First-principles data

[r²SCAN+rVV10] K16LiMgV8Mn6H48 [Fm-3m, cubic]: largest atomic moment = 3.56 μB, magnetisation = 0.50 T, size of the spin polarisation at Fermi level = 100 %, lead of parallel spins over the best other order = -33 meV per magnetic atom
[r²SCAN+U] NiO(OH) [Cm, monoclinic]: largest atomic moment = 1.01 μB, magnetisation = 0.35 T, lead of parallel spins over the best other order = 3 meV per magnetic atom
[r2SCAN meta-GGA] Ti2TaC2 [R-3m, rhombohedral]: largest atomic moment = 0.15 μB, magnetisation = 0.12 T, size of the spin polarisation at Fermi level = 0.00 %, lead of parallel spins over the best other order = 12 meV per magnetic atom
[r2SCAN meta-GGA] ZnTi3V2N6 [Pc, monoclinic]: largest atomic moment = 1.38 μB, magnetisation = 0.00 T, lead of parallel spins over the best other order = -201 meV per magnetic atom
[r2SCAN meta-GGA] ErFeZn2 [Cmm2] (remark: 4f moments left out): largest atomic moment = 2.92 μB, magnetisation = 0.45 T, size of the spin polarisation at Fermi level = 17 %
[r²SCAN+U] La4Cr4O11 [P2/c, monoclinic]: largest atomic moment = 2.67 μB, magnetisation = 0.00 T, lead of parallel spins over the best other order = -170 meV per magnetic atom
[r2SCAN meta-GGA] BaCoO2 [I-42d, tetragonal]: largest atomic moment = 2.33 μB, magnetisation = 0.00 T, lead of parallel spins over the best other order = -29 meV per magnetic atom
[r2SCAN meta-GGA] Mg4V7Tc5O24 [R3]: largest atomic moment = 1.51 μB, magnetisation = 0.00 T, size of the spin polarisation at Fermi level = 100 %
[r2SCAN meta-GGA] Cu2ZrO4 [P-1, triclinic]: largest atomic moment = 0.60 μB, magnetisation = 0.00 T, lead of parallel spins over the best other order = -38 meV per magnetic atom
[r2SCAN meta-GGA] CuSc2O4 [P21/c, monoclinic] (remark: the magnetic order is undecided): largest atomic moment = 0.65 μB, magnetisation = 0.15 T, lead of parallel spins over the best other order = 0.0 meV per magnetic atom
[HSE06 hybrid DFT] CsFeO2 [Pnma, orthorhombic]: largest atomic moment = 3.71 μB, magnetisation = 0.00 T, lead of parallel spins over the best other order = -347 meV per magnetic atom [experiment: CsFeO2 (Pbca): ordered moment = 3.9 μB (for Fe, neutron powder diffraction)]
[r²SCAN+U+rVV10] Mg2MnSnO6 [C2/m, monoclinic]: largest atomic moment = 2.63 μB, magnetisation = 0.00 T, lead of parallel spins over the best other order = -2 meV per magnetic atom
[r2SCAN meta-GGA] La2MnIrN4 [P4/mmm, tetragonal]: largest atomic moment = 2.31 μB, magnetisation = 0.00 T, size of the spin polarisation at Fermi level = 0.00 %, lead of parallel spins over the best other order = -13 meV per magnetic atom
[r²SCAN+U] Zn4TiO5 [Pm, monoclinic]: largest atomic moment = 0.13 μB, magnetisation = 0.00 T, size of the spin polarisation at Fermi level = 45 %, lead of parallel spins over the best other order = 9 meV per magnetic atom
[r2SCAN meta-GGA] Mn4N3 [R-3m, rhombohedral]: largest atomic moment = 3.53 μB, magnetisation = 0.00 T, size of the spin polarisation at Fermi level = 0.00 %, lead of parallel spins over the best other order = -553 meV per magnetic atom
[r2SCAN meta-GGA] Fe3Co2Si2 [P-4m2, tetragonal]: largest atomic moment = 2.78 μB, magnetisation = 1.15 T, size of the spin polarisation at Fermi level = 41 %, lead of parallel spins over the best other order = 23 meV per magnetic atom
[r2SCAN meta-GGA] PaNiAg4 [Cmcm, orthorhombic] (remark: the magnetic order is undecided): largest atomic moment = 0.37 μB, magnetisation = 0.01 T, size of the spin polarisation at Fermi level = 0.00 %, lead of parallel spins over the best other order = 3 meV per magnetic atom
[r2SCAN meta-GGA] Mg7Zn2Fe21O39N [Cm]: largest atomic moment = 3.92 μB, magnetisation = 1.01 T, lead of parallel spins over the best other order = -169 meV per magnetic atom
[r2SCAN meta-GGA] Cr3In [Immm, orthorhombic] (remark: the magnetic order is undecided): largest atomic moment = 3.22 μB, magnetisation = 0.00 T, size of the spin polarisation at Fermi level = 0.00 %
[r²SCAN+U] NaVSO3F4 [P21/m, monoclinic] (remark: the magnetic order is undecided): largest atomic moment = 1.50 μB, magnetisation = 0.15 T, lead of parallel spins over the best other order = 0.0 meV per magnetic atom
[r2SCAN meta-GGA] Zn3Fe2SiS8 [Pc, monoclinic]: largest atomic moment = 3.41 μB, magnetisation = 0.00 T, lead of parallel spins over the best other order = -488 meV per magnetic atom
[r2SCAN meta-GGA] PuCuHg [P4/mmm, tetragonal]: largest atomic moment = 5.12 μB, magnetisation = 0.00 T, size of the spin polarisation at Fermi level = 0.00 %, lead of parallel spins over the best other order = -31 meV per magnetic atom
[r2SCAN meta-GGA] K2Ba10Ca2Ni7O27 [C2, monoclinic]: largest atomic moment = 1.90 μB, magnetisation = 0.07 T, size of the spin polarisation at Fermi level = 94 %, lead of parallel spins over the best other order = 9 meV per magnetic atom
[r²SCAN+rVV10] NiCoMoS4 [P-42m]: largest atomic moment = 1.77 μB, magnetisation = 0.26 T, size of the spin polarisation at Fermi level = 77 %, lead of parallel spins over the best other order = 27 meV per magnetic atom